{"formula": "GaAl7As8 (gallium aluminum arsenide)", "sg": "P-4m2, no. 115", "case": "(001) in-plane biaxial strain of +1%", "xc": "HSE06", "calculated band gap [eV]": 1.99}
{"formula": "SnSSe", "case": "ultrathin sheet", "xc": "HSE06@PBE", "calculated band gap [eV]": 1.66}
{"formula": "SrAg2As2 (strontium silver arsenide)", "sg": "P4/nmm, no. 129", "xc": "MS2", "calculated band gap [eV]": 0.00}
{"formula": "Sn4S7Se", "sg": "P3m1, no. 156", "case": "(0001) in-plane biaxial strain of +2.4%", "xc": "HSE06@PBE", "calculated band gap [eV]": 1.60}
{"formula": "rock-salt MgS", "sg": "Fm-3m", "case": "-1.5% biaxial strain in the (001) plane", "xc": "GW (G0W0@PBE)", "calculated band gap [eV]": 4.19}
{"formula": "MgPdF4", "sg": "Cmmm", "xc": "PBE", "calculated band gap [eV]": 0.00}
{"formula": "Y6AlN7 (yttrium aluminum nitride)", "sg": "C2/m, no. 12", "xc": "PBE", "calculated band gap [eV]": 0.40}
{"formula": "CdI2-type tin(IV) selenide", "xc": "GW (G0W0@PBE)", "calculated band gap [eV]": 0.74, "experiment": "band gap 0.97 eV (CdI2 type, single crystal, 300 K, indirect, forbidden transitions, optical absorption edge)"}
{"formula": "NbCrPbSrO6", "sg": "F-43m, no. 216", "case": "-2.25% (001) biaxial strain, out-of-plane dimension fixed", "xc": "PBE", "calculated band gap [eV]": 0.47}
{"formula": "RbCuTiN2 (rubidium copper titanium nitride)", "sg": "P-4m2, no. 115", "case": "+1.5% [001] uniaxial strain", "xc": "PBE", "calculated band gap [eV]": 0.83}
{"formula": "Ga2PAs", "sg": "P-4m2", "xc": "PBEsol", "calculated band gap [eV]": 1.05, "experiment": "Ga2PAs (alloy, F-43m): band gap 2.0 eV (300 K)"}
{"formula": "Ga2Tl2S3Te", "case": "ultrathin sheet", "xc": "PBEsol", "calculated band gap [eV]": 0.38}
{"formula": "HfZrTi2N4 (hafnium zirconium titanium nitride)", "sg": "Pmmm, no. 47", "case": "(010) in-plane biaxial strain of -0.8%", "xc": "PBEsol", "calculated band gap [eV]": 0.00}
{"formula": "hafnium dioxide", "sg": "Pa-3, no. 205", "xc": "PBEsol", "calculated band gap [eV]": 3.75, "experiment": "HfO2 (P21/c): band gap 5.9 eV"}
{"formula": "ZrTi3O8", "sg": "C222", "case": "+1% uniaxial strain along [010]", "xc": "r2SCANh", "calculated band gap [eV]": 3.50}
{"formula": "Mg3HgS2Se2", "sg": "P3m1, no. 156", "case": "(11-20) in-plane biaxial strain of -2%", "xc": "GW (G0W0@PBE)", "calculated band gap [eV]": 1.89}
{"formula": "cinnabar-type mercuric selenide", "case": "constrained to the HgS lattice", "xc": "GW (G0W0@PBE)", "calculated band gap [eV]": 0.99, "experiment": "unstrained HgSe (F-43m): band gap 0.0 eV (zero-gap material)"}
{"formula": "cubic perovskite caesium cadmium fluoride", "xc": "HSE06", "calculated band gap [eV]": 5.44}
{"formula": "Ca2ScNbO6 (calcium scandium niobium oxide)", "sg": "P4/mmm, no. 123", "xc": "mBJ", "calculated band gap [eV]": 2.20}
{"formula": "W2MoN3 (tungsten molybdenum nitride)", "sg": "R3, no. 146", "case": "+1.6% (0001) biaxial strain, out-of-plane dimension fixed", "xc": "PBEsol", "calculated band gap [eV]": 0.00}
{"formula": "LiAg3Cl4 (lithium silver chloride)", "sg": "C2/m, no. 12", "xc": "HSE06@PBE", "calculated band gap [eV]": 2.95}
{"formula": "BiOF", "sg": "R-3m", "xc": "HSE06@PBE", "calculated band gap [eV]": 4.21, "experiment": "BiOF (P4/nmm): optical gap 3.67 eV (from a Tauc plot for an indirect gap, at an unstated temperature, by diffuse reflectance, on a powder)"}
{"formula": "LaThW2B8 (lanthanum thorium tungsten boride)", "sg": "Amm2, no. 38", "case": "(001) in-plane biaxial strain of +1.5%", "xc": "LDA", "calculated band gap [eV]": 0.00}
{"formula": "rhombohedral barium titanium oxide", "xc": "GW (G0W0@PBEsol)", "calculated band gap [eV]": 3.99, "experiment": "BaTiO3 (tetragonal, P4mm): band gap 3.2 eV (approximate)"}